With HSE06 on r2SCAN+rVV10 geometries, we obtain for a 5-layer stack of WS2 in AbA BcB CaC AcA CaC stacking (sites lettered from the bottom, anions in capitals) (remark: not checked against measurements) a computed bandgap energy of 1.6 eV.

With DFT-LDA, we obtain for Al-doped monoclinic HfO2 (P21/c) with Al on 6.25% of cation sites and charge-compensating vacancies on 1.56% of O sites (clamped to the polar phase's (001) plane at -1% biaxial strain, in its own lowest orientation, one quasi-random Hf30Al2O63 cell) (remark: not checked against measurements) a computed bandgap energy (counting any defect levels) of 3.9 eV.

Calculations on the P21/c monoclinic phase of Hf0.5Zr0.5O2 with Ga dopants on 12.5% of cation sites and Nb co-dopants on 12.5% (stress-free, one quasi-random Hf12Zr12Ga4Nb4O64 cell) with HSE06 on r2SCAN+rVV10 geometries (remark: not checked against measurements) yield a computed bandgap energy (counting any defect levels) of 4.4 eV.

Calculations on tetragonal (P42/nmc) ZrO2 with Gd on 3.12% of the cation sites and F on 1.56% of the anion sites (stress-free, one quasi-random Zr31GdO63F cell) with HSE06 on r2SCAN+rVV10 geometries (remark: not checked against measurements; 4f levels left out) yield a computed bandgap energy (counting any defect levels) of 5.7 eV.

Calculations on lanthanum and tantalum co-doped o-HfO2 (Pbcn), dopant contents 3.12% La and 3.12% Ta of cation sites (stress-free, one quasi-random Hf30LaTaO64 cell) with HSE06 on r2SCAN+rVV10 geometries (remark: not checked against measurements) yield a computed bandgap energy (counting any defect levels) of 5.9 eV.

With HSE06 hybrid DFT, we obtain for polar orthorhombic (Pca21) ZrO2 with Lu on 12.5% of the cation sites and Ta on 12.5% of the cation sites (stress-free, one quasi-random Zr24Lu4Ta4O64 cell) (remark: not checked against measurements) a computed bandgap energy (counting any defect levels) of 5.2 eV.

Calculations on tetragonal (P42/nmc) HfO2 with Fe on 18.8% of the cation sites and compensating vacancies on 4.69% of the O sites (stress-free, one quasi-random Hf26Fe6O61 cell) with r2SCAN+rVV10 (remark: not checked against measurements; the tetragonal cell is distorted, and is tetragonal only on average) yield a computed bandgap energy (counting any defect levels) of 1.6 eV.

With DFT-LDA, we obtain for Sc-doped monoclinic Hf0.5Zr0.5O2 (P21/c) with Sc on 6.25% of cation sites and charge-compensating vacancies on 1.56% of O sites (clamped to the polar phase's (111) plane at +2% biaxial strain, in its own lowest orientation, one quasi-random Hf15Zr15Sc2O63 cell) (remark: not checked against measurements) a computed bandgap energy (counting any defect levels) of 3.5 eV.

With DD-PBE0 on r2SCAN+rVV10 geometries, we obtain for perovskite SrHfO3 with 2 Y for Hf and 1 O vacancy in 8 formula units (lowest arrangement found, stress-free, space group Pm) (remark: not checked against measurements) a computed bandgap energy of 4.8 eV.

Calculations on Ti-doped wurtzite GaN with Ti on 18.8% of cation sites and charge-compensating vacancies on 6.25% of cation sites (stress-free, one quasi-random Ga36Ti9N48 cell, uniform polarization reversal through the layered hexagonal structure) with HSE06 on r2SCAN+rVV10 geometries yield a computed bandgap energy (at the transition state) of 2.8 eV.

With r2SCAN meta-GGA, we obtain for (Zn, O)-codoped zb-GaN (Zn on 8.33% of cation sites, O on 8.33% of anion sites) (stress-free, one quasi-random Ga44Zn4N44O4 cell) (remark: the same calculation in HSE06 missed its lab check) a computed bandgap energy (counting any defect levels) of 1.9 eV.

Calculations on (Gd, Sc)-codoped Hf0.5Zr0.5O2 in the antipolar Pbca structure (6.25% and 6.25% cation substitution, respectively, with compensating vacancies at 3.12% of O sites) (stress-free, one quasi-random Hf14Zr14Gd2Sc2O62 cell) with DFT-LDA (remark: not checked against measurements; 4f levels left out) yield a computed bandgap energy (counting any defect levels) of 3.7 eV.

Calculations on antipolar orthorhombic (Pbca) HfO2 with Y on 3.12% of the cation sites and Nb on 3.12% of the cation sites (stress-free, one quasi-random Hf30YNbO64 cell) with HSE06 on r2SCAN+rVV10 geometries (remark: not checked against measurements) yield a computed bandgap energy (counting any defect levels) of 4.7 eV.

Calculations on Tm-doped monoclinic ZrO2 (P21/c) with Tm on 18.8% of cation sites and charge-compensating vacancies on 4.69% of O sites (stress-free, one quasi-random Zr26Tm6O61 cell) with DFT (PBEsol) (remark: not checked against measurements; the monoclinic phase is strongly distorted; 4f levels left out) yield a computed bandgap energy (counting any defect levels) of 3.6 eV.

Calculations on tetragonal (P42/nmc) HfO2 with Mg on 3.12% of the cation sites and compensating vacancies on 1.56% of the O sites (clamped to the polar phase's (001) plane at +1% biaxial strain, in its own lowest orientation, one quasi-random Hf31MgO63 cell) with r2SCAN meta-GGA (remark: not checked against measurements; the tetragonal cell is distorted, and is tetragonal only on average) yield a computed bandgap energy (counting any defect levels) of 4.7 eV.

With HSE06 hybrid DFT, we obtain for Zr-doped t-HfO2 (P42/nmc) at 25% of cation sites, with dopants filling successive neighbouring cation planes perpendicular to the polar-phase c axis (stress-free, Hf24Zr8O64 cell) a computed bandgap energy (counting any defect levels) of 6.1 eV.

Calculations on polar orthorhombic (Pca21) ZrO2 with uncompensated vacancies on 6.25% of the O sites (stress-free, Zr32O60 cell) with HSE06 on r2SCAN+rVV10 geometries (remark: not checked against measurements) yield a computed bandgap energy (counting any defect levels) of 2.0 eV.

With HSE06 on r2SCAN+rVV10 geometries, we obtain for monoclinic (P21/c) Hf0.5Zr0.5O2 with Ge on 6.25% of the cation sites (clamped to the polar phase's (111) plane at -2% biaxial strain, in its own lowest orientation, one quasi-random Hf15Zr15Ge2O64 cell) (remark: not checked against measurements; the monoclinic phase is strongly distorted) a computed bandgap energy (counting any defect levels) of 5.7 eV.

Calculations on tetragonal P42/nmc HfO2 with Sn substituting 37.5% of the cations (stress-free, one quasi-random Hf20Sn12O64 cell) with HSE06 on r2SCAN+rVV10 geometries (remark: not checked against measurements; the tetragonal cell is distorted, and is tetragonal only on average) yield a computed bandgap energy (counting any defect levels) of 4.7 eV.

Calculations on antipolar orthorhombic Pbca ZrO2 with a scandium cation fraction of 6.25% and a compensating oxygen-vacancy concentration of 1.56% of O sites (clamped to the polar phase's (001) plane at -3% biaxial strain, in its own lowest orientation, one quasi-random Zr30Sc2O63 cell) with HSE06 on r2SCAN+rVV10 geometries (remark: not checked against measurements) yield a computed bandgap energy (counting any defect levels) of 5.0 eV.

Calculations on polar orthorhombic (Pca2_1) Hf0.5Zr0.5O2, Al on 12.5% of cation sites, Ge on 6.25% of cation sites, compensating O vacancies on 3.12% of O sites (stress-free, one quasi-random Hf13Zr13Al4Ge2O62 cell) with HSE06 on r2SCAN+rVV10 geometries (remark: not checked against measurements; the polar phase is strongly distorted) yield a computed bandgap energy (counting any defect levels) of 5.2 eV.

With r2SCAN+rVV10, we obtain for Sc-substituted AlN in the layered hexagonal phase, kept flat, with Sc at 8.33% cation-site occupancy (clamped to the wurtzite phase's (0001) plane at +3% biaxial strain, one quasi-random Al44Sc4N48 cell) (remark: the same calculation in HSE06 missed its lab check) a computed bandgap energy (counting any defect levels) of 3.1 eV.

With HSE06 on r2SCAN+rVV10 geometries, we obtain for HfO2 in the polar orthorhombic Pca2_1 phase (clamped to the polar phase's (011) plane at 0% biaxial strain, in its own lowest orientation) (remark: not checked against measurements) a computed bandgap energy of 6.1 eV.

With HSE06 on r2SCAN+rVV10 geometries, we obtain for a 3-layer stack of WSe2 in AbA CaC AbA stacking (sites lettered from the bottom, anions in capitals) (remark: not checked against measurements) a computed bandgap energy of 1.8 eV.

With HSE06 on r2SCAN+rVV10 geometries, we obtain for antipolar orthorhombic (Pbca) Hf0.5Zr0.5O2 (clamped to the polar phase's (111) plane at -1% biaxial strain, in its own lowest orientation, one quasi-random Hf16Zr16O64 cell) (remark: not checked against measurements) a computed bandgap energy of 5.7 eV.

Calculations on Mn-substituted polar orthorhombic Hf0.5Zr0.5O2 with Mn on 9.38% of cation sites and 4.69% of the O sites vacant to compensate it (stress-free, one quasi-random Zr15Hf14Mn3O61 cell) with DFT (PBEsol) (remark: not checked against measurements) yield a computed bandgap energy (counting any defect levels) of 0.9 eV.

Calculations on tetragonal (P42/nmc) Hf0.5Zr0.5O2 with Sc on 6.25% of the cation sites and W on 3.12% of the cation sites (stress-free, one quasi-random Zr15Hf14Sc2WO64 cell) with HSE06 hybrid DFT (remark: not checked against measurements) yield a computed bandgap energy (counting any defect levels) of 4.4 eV.

With DFT-LDA, we obtain for substoichiometric antipolar Pbca Hf0.5Zr0.5O2 missing 1.56% of its oxygen atoms, with the vacancies uncompensated (clamped to the polar phase's (001) plane at -2% biaxial strain, in its own lowest orientation, one quasi-random Hf16Zr16O63 cell) (remark: not checked against measurements) a computed bandgap energy (counting any defect levels) of 1.3 eV.

With optB88-vdW//rev-vdW-DF2, we obtain for beta-O2Pt (remark: on a k-mesh that can miss the band edges) a computed bandgap energy of 0.6 eV. In the lab, O2Pt (P-3m1) shows a band gap of 1.8 eV (nanostructure, quoted from Jin et al.).

With r2SCAN+rVV10, we obtain for polar orthorhombic (Pca2_1) HfO2, Al on 12.5% of cation sites, Ti on 6.25% of cation sites, compensating O vacancies on 3.12% of O sites (stress-free, one quasi-random Hf26Al4Ti2O62 cell) (remark: not checked against measurements; the polar phase is strongly distorted) a computed bandgap energy (counting any defect levels) of 3.2 eV.

Calculations on polar orthorhombic (Pca2_1) Hf0.5Zr0.5O2, La on 3.12% of cation sites, Y on 3.12% of cation sites, compensating O vacancies on 1.56% of O sites (stress-free, one quasi-random Hf15Zr15LaYO63 cell) with HSE06 on r2SCAN+rVV10 geometries (remark: not checked against measurements) yield a computed bandgap energy (counting any defect levels) of 4.9 eV.

Calculations on antipolar Pbca-ZrO2 with 6.25% of the host cations replaced by aluminum and 6.25% by tantalum (stress-free, one quasi-random Zr28Al2Ta2O64 cell) with r2SCAN meta-GGA (remark: not checked against measurements) yield a computed bandgap energy (counting any defect levels) of 4.0 eV.